First-principles data

r²SCAN+U predicts that Co$_{2}$Fe$_{3}$Sb(PO$_{4}$)$_{6}$ [P1] has a total magnetic moment per atom of 0.0 μB per atom.

r2SCAN meta-GGA predicts that Ca2IrGe2 [C2/m] has a first-neighbor distance r(Ir–Ge) of 2.47 Å and a first-neighbor distance r(Ca–Ge) of 2.96 Å.

r²SCAN+rVV10 predicts that Na2ScSbSe4 [P2/m] has an E$_{form}$ of -1.3 eV/atom.

r2SCAN meta-GGA gives Li$_{7}$Cu$_{6}$O$_{12}$ [P$\bar{1}$] a μ$_{0M}$ of 0.046 T and a spin polarization at E$_{F}$ of 96 %.

r2SCAN meta-GGA predicts that ZrMo2Al4 [I4/mmm] has a ρλ figure of merit along the worst transport axis of 20.5 ×10⁻¹⁶ Ω m².

r2SCAN meta-GGA gives calcium stannate [R$\bar{3}$] a Bader volume averaged over Ca sites of 11.9 Å^3, a Bader volume averaged over Sn sites of 10.3 Å^3 and a Bader volume averaged over O sites of 14.9 Å^3.

r2SCAN meta-GGA gives SrMgPd$_{2}$Ga [I$\bar{4}$m2] a Fermi-level density of states of 0.43 per eV per atom.

r²SCAN+rVV10 shifted to the HSE06 gap predicts that Tl$_{2}$PbSiO$_{4}$ [Pmn2$_{1}$] has a calculated absorption onset relative to the band gap of 0.66 eV, a direct optical absorption onset E$_{onset}$ at 10 μm⁻¹ of 3.42 eV, an absorption coefficient at 589 nm from direct transitions of 0.00 per μm and a theoretical maximum power conversion efficiency of a 0.5 μm thick solar cell from direct absorption of 3.6 %.

r2SCAN meta-GGA predicts that BaPd$_{5}$Ge$_{3}$ [Cmcm] has a V$_{zz}$ at the Ba nucleus of 5.59 ×10²¹ V/m², an asymmetry parameter η of the Ba EFG tensor of 0.39, an absolute value of eQV_zz/h at the barium nucleus of 31.9 MHz and a highest pure quadrupole resonance frequency of barium of 16.4 MHz.

r2SCAN meta-GGA predicts that Rb$_{2}$KHgF$_{5}$ [Immm] has a first-neighbor distance r(Hg–F) of 2.22 Å, a first-neighbor distance r(Rb–F) of 2.71 Å and a first-neighbor distance r(K–F) of 3.15 Å.

r2SCAN meta-GGA gives MgPd$_{5}$Ag$_{2}$ [I4/mmm] an ω$_{p}$ of 4.77 eV, an rms Fermi velocity ⟨v_F²⟩^(1/2) of 4.36 ×10⁵ m/s, a product of resistivity and mean free path of 12.6 ×10⁻¹⁶ Ω m², a min. plasma freq. of 4.04 eV, a plasma frequency along the direction where it is highest of 5.09 eV and a ρ × λ (best axis) of 10.9 ×10⁻¹⁶ Ω m².

r²SCAN+rVV10 gives C$_{18}$H$_{22}$N$_{2}$O$_{4}$ [P$\bar{1}$] a Bader volume averaged over C sites of 8.7 Å^3, a Bader volume averaged over H sites of 6.0 Å^3, a Bader volume averaged over O sites of 17.5 Å^3 and a Bader volume averaged over N sites of 13.9 Å^3.

r2SCAN meta-GGA predicts that SrYSe$_{2}$F [P4/nmm] has a first-neighbor distance r(Sr–F) of 2.49 Å and a first-neighbor distance r(Y–Se) of 2.60 Å.

r²SCAN+rVV10 gives Ba$_{4}$Ge$_{3}$S$_{9}$Cl$_{2}$ [P6$_{3}$] a volume of 28 Å^3/atom. As measured, it has a volume of 27.96 Å³/atom (293 K, diffraction).

r²SCAN+rVV10 gives RbK2Cu3Sb2 [R-3m] an occupation n_4p per Rb atom of 6.0, a VBM-referenced center of mass of the occupied Rb 4p partial DOS of -11.82 eV, an occupation n_3p per K atom of 6.0, a VBM-referenced center of mass of the occupied K 3p partial DOS of -14.30 eV, an occupation n_3d per Cu atom of 9.8 and a VBM-referenced center of mass of the occupied Cu 3d partial DOS of -1.82 eV.

r²SCAN+U predicts that thallium manganese chloride [Pnma] has a VB1–VB2 splitting in the spin channel of the VBM of 0.00 eV.